Calculated properties

Ni5SnSe2 (space group I4/mmm) | DFT (r2SCAN) (remark: the magnetic order is undecided) | maximum local magnetic moment: 0.30 μ_B | magnetization: 0.00 T | absolute DOS spin polarization at EF: 0.00 % | FM stabilisation energy against the most favourable competing order: -3 meV per magnetic atom
ZnIn2S4 (zinc indium sulfide) (space group R3m) | DD-r2SCANH with spin-orbit coupling | computed E_gap: 1.33 eV; vs observed: ZnIn2S4 (hexagonal layered, P63mc): band gap 2.29 eV (powder, UV-Vis diffuse reflectance)
Cs3Bi (cesium bismuthide) (space group Fm-3m) | a photodiode's simulation (drift-diffusion, with HSE06's gap and carriers and r2SCAN+rVV10's spectrum) | photodiode 3 dB bandwidth: 5.62 GHz | bandwidth-efficiency product (BEP): 5.62 GHz | saturation photocurrent per unit area: 456.3 A/cm² | QE at 850 nm: 100 %
PdTeBr2 (space group P-1), (11-1) slab | r2SCAN+rVV10 | surface energy: 0.26 J/m2
Na2BaSi2O6 (space group P21) | DFT (r2SCAN) | LTC in the direction of easiest heat flow at room temperature from the phonon Boltzmann equation at the r2SCAN level: 2.17 W m⁻¹ K⁻¹
Fe13Si2 (space group P-1), (011) slab | DFT (r2SCAN) | E_vac − EF: 4.01 eV
ScNbN2 (space group P6_3/mmc) | DFT (r2SCAN) | volume per atom: 10.8 Å³/atom
Rb2SnAs2 (space group Ibam), bands: r2scan, direction: fastest, kelvin: 300, field: 100, length: 50 | Monte Carlo on r2SCAN's valleys | electron drift velocity at 100 kV/cm: 0.20 10⁷ cm/s | average electron energy at 100 kV/cm: 0.149 eV | mean electron velocity over the first 50 nm of travel (E = 100 kV/cm): 0.22 10⁷ cm/s | μe along the field (Monte Carlo): 130 cm² V⁻¹ s⁻¹
Ag3Mg2SbO6 (space group R-3c), (11-20) slab | DFT (r2SCAN) | VBM depth below vacuum: 5.47 eV
Hg2In2Te (space group R-3m), (01-18) slab | r2SCAN+rVV10 | E_vac − EF: 4.02 eV
Ca4As2S (space group I-42d) | r2SCAN+rVV10 | LTC in the direction of easiest heat flow at room temperature from the phonon Boltzmann equation at the r2SCAN level: 2.60 W m⁻¹ K⁻¹
Sr2Zn(OH)6 (strontium hexahydroxozincate) (space group P2_1/c) | r2SCAN+rVV10 | volume per atom: 9.3 Å³/atom
KInTe2 (space group I4/mcm) | hybrid DFT (HSE06) | static dielectric constant: 10.6
Sr4Mo3O10 (space group I4/mmm) | hybrid DFT (HSE06) | computed E_gap: 0.00 eV
YCr(BO3)2 (space group R-3) | hybrid DFT (HSE06) (remark: the magnetic order is undecided) | net spin moment: 0.00 μB/atom
SmAgO2 (space group R-3m) | HSEsol (remark: 4f levels left out) | computed E_gap: 3.93 eV